DFT results

When Mg2TiO4 (alloy, Fd-3m) is measured, the highest zone-centre phonon is 728 cm⁻¹ (Raman spectroscopy). Within PBEsol, normal spinel Mg2TiO4 in Fd-3m (remark: without LO-TO splitting) is found to have a top zone-centre optical mode of 766 cm⁻¹.
When ScB2 (P6/mmm) is measured, the volume is 10.08 Å³/atom (diffraction). AlB2-type ScB2 in P6/mmm was studied in PET-OMAD-S (machine-learned potential), where its cell volume per atom equals 9.8 Å³ per atom.
A free-standing 2D crystal of BN (biaxial strain ε$_∥$ = +1.5%) was studied in HSE06, where its calculated minimum vertical band gap equals 6.010 eV.
Within r²SCAN, Pb$_2$ZrSnO$_6$ (lead zirconium tin oxide) in P4/mmm (remark: doubtful: it includes the strain energy of another functional's geometry) is found to have an E$_{form}$ of -2.16 eV/atom.
BiS$_3$Sb in R3m was studied in PET-OMAD-S+D3(BJ) (machine-learned potential), where its E$_{form}$ equals -0.44 eV/atom.
defect chalcopyrite Al$_2$CdTe$_4$ (+1.5% (001) biaxial strain) was studied in LDA, where its cell volume per atom equals 30.9 Å³ per atom.
Within PBE, CsSi (cesium silicide) in I4$_1$/acd (+2.25% (100) biaxial strain) is found to have a hole effective mass (harmonic mean over directions) of 1.205 m0.
Within PW91, C$_2$GeO$_6$ in C222 (remark: doubtful) is found to have a hole effective mass (harmonic mean over directions) of 2.251 m0.
Within rev-vdW-DF2, WReS2Te2 in #187 is found to have an E$_{form}$ of -0.18 eV/atom.
K$_3$ScF$_6$ (potassium scandium fluoride) in Fm-3m (cell parameters taken from K$_3$FeF$_6$) was studied in PBEsol, where its average electron effective mass equals 0.57 m0.
Experimentally, Mg3P2 (Ia-3) has a band gap of 1.6 eV (approximate value). Mg$_3$P$_2$ (magnesium phosphide) in Pn-3m was studied in HSE06@PBE, where its calculated minimum vertical band gap equals 1.917 eV.
Within PBEsol, SnGeSi2O8 in Imm2 (-2% biaxial strain in the (001) plane) is found to have a cell volume per atom of 9.1 Å³ per atom.
As measured, InN (wurtzite, P63mc) has a formation enthalpy of -0.109 eV/atom (298 K). Within rev-vdW-DF2, cubic InN is found to have an E$_{form}$ of -0.01 eV/atom.
Within PBEsol, Tl$_2$Te$_5$ (thallium telluride) in I4/m is found to have a lattice constant a of 7.964 Å, a cell length c of 7.402 Å, a density ρ of 7.404 g cm⁻³ and a mean nearest-neighbor separation of 2.923 Å.
Within GW (G0W0@PBE), BiPS$_4$ in I-4 is found to have a calculated minimum vertical band gap of 1.853 eV.
Sn2GeSiTe8 in P-42m was studied in PBEsol, where its E$_{form}$ equals 0.06 eV/atom.